Simulation summary

When orthorhombic Mg8SbTe6I in Pmn2_1 is calculated with r2SCAN+rVV10, the formation energy is -0.9 eV per atom.
We ran r2SCAN+rVV10 on rhombohedral AcCu3 in R-3m and found that its net magnetic moment is 0.0 μB per atom.
We ran r2SCAN meta-GGA on tetragonal NaTa4Ni20Cu4Te4 in P4/mmm and found that its formation energy is -0.2 eV per atom.
When the rhombohedral KTh2Ga2Ge2N2 (0001) surface in R-3m is calculated with r2SCAN+rVV10, the surface energy is 0.6 J/m².
When the (100) surface of TlInTaWO6 in Imma is calculated with r2SCAN meta-GGA, the surface energy is 0.8 J/m².
When trigonal CuCo2O4H in P321 is calculated with r2SCAN+U, the formation energy is -1.1 eV per atom.
When cubic Ni6GaO8 in Fm-3m is calculated with r2SCAN meta-GGA (remark: the magnetic order is undecided), the largest atomic moment is 0.16 μB, the magnetisation is 0.07 T, the size of the spin polarisation at Fermi level is 99 % and the lead of parallel spins over the best other order is 4 meV per magnetic atom.
We ran a calculation of effective masses (r2SCAN on HSE06's structure, without spin-orbit coupling) on SrO2 in I4/mmm and found that its density-of-states mass of the electrons is 0.71 mₑ, its density-of-states mass of the holes is 6.13 mₑ, its mean hole mass is 2.74 mₑ, its electrons' least distance to the next band, among the states near their edge is 0.70 eV, its electron mass in the lightest direction is 0.46 mₑ and its electron mass in the heaviest direction is 1.73 mₑ.
When trigonal Ca9Sb2Te6 in P-31m is calculated with r2SCAN+rVV10, the bulk modulus is 34 GPa.
We ran r2SCAN+U+rVV10 on monoclinic FeReO5 in Cc and found that its volume is 15 Å³ per atom.
We ran r2SCAN+rVV10 on Cs3AuI2 in Amm2 and found that its density is 5.10 g/cm³, its energy above competing phases is 46 meV/atom and its cohesive energy is 2.76 eV/atom.
When the (210) surface of Fe13Co3 in P4/mmm is calculated with r2SCAN meta-GGA, the surface energy is 2.7 J/m².
We ran r2SCAN+rVV10 on calcite-type AlBO3 and found that its bulk modulus is 231 GPa. Experimentally, it has a bulk modulus of 207.2 GPa (synchrotron powder XRD in a diamond anvil cell at room temperature).
We ran r2SCAN+rVV10 on K2B4C5N3 in Amm2 and found that its volume is 16 Å³ per atom.
We ran r2SCAN meta-GGA on cubic AgIrO3 in Fd-3m and found that its density is 9.06 g/cm³, its energy above competing phases is 31 meV/atom, its cohesive energy is 4.31 eV/atom and its states at Fermi level is 0.44 per eV per atom.
When Ni3CuZn4 in I4/mmm is calculated with r2SCAN meta-GGA, the density is 8.84 g/cm³, the energy above competing phases is 5 meV/atom, the cohesive energy is 3.18 eV/atom and the states at Fermi level is 0.31 per eV per atom.
We ran r2SCAN meta-GGA on hexagonal LaCo2Al9 in P6/mmm and found that its shear modulus is 45 GPa and its Young's modulus is 115 GPa.
We ran r2SCAN meta-GGA on monoclinic TiNb5C4 in C2/m and found that its shear modulus is 115 GPa and its Young's modulus is 296 GPa.
When triclinic Cu8MgCd15In7BS32 in P1 is calculated with r2SCANh, the net magnetic moment is 0.0 μB per atom.
When Tl2HfO3 in F-43m is calculated with r2SCAN meta-GGA (remark: with most of the surface rearranged), the share of the equilibrium shape on its main form of face is 100 %, the flatness of the equilibrium shape is 1, the elongation of the equilibrium shape is 1 and the sphericity of the equilibrium shape is 0.90.
When triclinic KS6 in P1 is calculated with HSE06 hybrid DFT, the calculated band gap is 2.1 eV.
When hexagonal Ag2MnTeO6 in P6_322 is calculated with r2SCAN+U+rVV10, the bulk modulus is 124 GPa.
When Co2Pt9 in P-3m1 is calculated with r2SCAN meta-GGA, the net magnetic moment is 0.0 μB per atom.
We ran r2SCAN meta-GGA on the orthorhombic Co2Ni3Be4Si2 (0 1 1) surface in Immm and found that its surface energy is 2.3 J/m².